* monoclinic barium bismuthate (space group No. 12), uniaxial strain ∥ [001]: -3%: DFT (r2SCAN) volume 16.4 Å³ per atom [lab value: unstrained BaBiO3 (C2/m): volume = 16.42 Å³/atom (diffraction)]
* Tl2SiS3 (space group No. 12): DFT (r2SCAN) hole effective mass (harmonic mean over directions) 0.668 m_e
* La2Lu2SiGeO (space group No. 63): DFT (r2SCAN) density ρ 7.609 g cm⁻³, avg. NN distance rNN 2.633 Å, lattice parameter a 6.333 Å, b lattice parameter 16.20 Å, unit cell dimension c 6.334 Å
* Ti2Rh (space group No. 139): rSCAN mean density of states in a window of roughly ±0.2 eV centred on EF 0.435 states/eV per atom, average Fermi velocity 4.338 10⁵ m/s